Simulation summary

Task: estimate the DFT-PBEsol result for Ti2TaNbCo8 in R3m (at 2.5 GPa).
Answer: atomic volume 11.9 Å3/atom

Q: What does optB86b-vdW give for a nanosheet of hafnium platinum selenide HfPt3Se8?
A: The CBM depth below vacuum is 4.74 eV.

Q: What does DFT-PBEsol give for Nb2NAsO in P2/m, No. 10 (at 6 gigapascals)?
A: The atomic volume is 17.3 Å3/atom.

Task: estimate the EAM (force field) result for fluorite-type Al2Cu (at 5 gigapascals) (remark: without LO-TO splitting).
Answer: highest-frequency Γ mode without LO–TO splitting 252 cm⁻¹

Experiment gives LuAuGe (P63mc) a volume of 19.68 Å³/atom (diffraction).
Task: estimate the PET-OMat-S (machine-learned potential) result for the lutetium gold germanide LuAuGe in P6_3mc, No. 186.
Answer: atomic volume 20.3 Å3/atom

Q: What does CHGNet 0.3.0 (machine-learned potential) give for the Ta-W-Co compound TaWCo6 in P4/mmm, No. 123 (under biaxial strain of +0.8% in the (001) plane)?
A: The E_strained − E_unstrained is 0.782 meV per atom and the mean in-plane stress σ_∥ (positive = tensile) is 1.201 GPa.

Q: What does DFT-PBE give for InGaAsP in Cm, No. 8?
A: The atomic volume is 25.0 Å3/atom.

Q: What does DFT (LDA) give for the copper indium gallium oxide Cu4In3GaO8 in C2/m, No. 12?
A: The atomic volume is 12.8 Å3/atom.

In experiments on Be (P63/mmc), the volume is 8.11 Å³/atom (diffraction).
Q: What does optB86b-vdW give for Be (beryllium) in P6_3/mmc, No. 194?
A: The atomic volume is 8.0 Å3/atom.

Task: estimate the PET-OMat-S+D3(BJ) (machine-learned potential) result for InGaS2 in R3m.
Answer: formation energy from the elements -0.63 eV per atom

Q: What does DFT-PBEsol give for a sheet of InGaSe2?
A: The in-plane ⟨Y_2D⟩ is 55.39 N/m.

Q: What does DFT-PBEsol give for MnSnO3 in R3c (-2% biaxial strain in the (0001) plane) (remark: doubtful)?
A: The density of states N(E) averaged over approximately E_F ± 0.2 eV is 0.102 states/eV per atom.

Task: estimate the DFT-r2SCAN result for K2ThF6 in P-62m.
Answer: atomic volume 15.8 Å3/atom

Q: What does DFT-PBE give for the hafnium zirconium titanium oxide Hf2ZrTiO8 in Cmm2, No. 35 (-1% uniaxial strain parallel to [100])?
A: The harmonic average of the effective mass of holes over crystal directions is 2.090 m_e, the E_strained − E_unstrained is 1.512 meV per atom and the applied uniaxial stress (σ > 0 for tension) is -3.670 GPa.

Task: estimate the DFT-PBEsol result for the Co-Ni-Cu compound CoNiCu in I4mm, No. 107 (+1% [110] uniaxial strain, lateral dimensions fixed).
Answer: magnetic moment per atom 0.74 μB per atom

In experiments on SnO2 (P42/mnm), the formation enthalpy is -138.8 kcal/mol (rutile).
Q: What does DFT-r2SCAN give for rutile stannic oxide?
A: The formation energy from the elements is -1.87 eV per atom.

Q: What does rev-vdW-DF2+U give for the vanadium tungsten oxide VWO5 in I4mm, No. 107 (at 9 gigapascals)?
A: The density of states N(E) averaged over approximately E_F ± 0.2 eV is 0.308 states/eV per atom.

Q: What does DFT-r2SCAN give for In3P2As in Pmm2, No. 25 (under biaxial strain of +2% in the (001) plane)?
A: The atomic volume is 27.1 Å3/atom.

Task: estimate the PBE0@PBE result for ordered Ge0.5Si0.5O2 in I-4, No. 82.
Answer: theoretical E_g 7.31 eV

In the lab, Ba2In2O5 (Ima2) shows a volume of 16.97 Å³/atom (diffraction).
Q: What does SevenNet-0+D3(BJ) (machine-learned potential) give for Ba2In2O5 in Ima2?
A: The atomic volume is 17.4 Å3/atom.

Q: What does PET-MAD-S 1.6 (machine-learned potential) give for the Ti-Nb-Mo compound Ti2Nb3Mo3 in Pmm2, No. 25 (under biaxial strain of +2.4% in the (010) plane)?
A: The atomic volume is 17.2 Å3/atom.

Task: estimate the DFT-PBEsol result for NaSbO2 (sodium antimonite) in P4mm, No. 99 (under biaxial strain of -2% in the (110) plane) (remark: doubtful).
Answer: low-frequency dielectric constant 17.3

In experiments on MoSSe (Janus 1H monolayer, P3m1), the optical gap is 1.75 eV (monolayer, 77 K, photoluminescence).
Task: estimate the HSE06@PBE result for 3R-MoSSe in R3m.
Answer: theoretical E_g 1.11 eV

Task: estimate the DFT-r2SCAN result for the yttrium lutetium scandium oxide YLu2ScO6 in R3, No. 146 (under biaxial strain of +0.5% in the (11-20) plane).
Answer: electron effective mass 0.54 m_e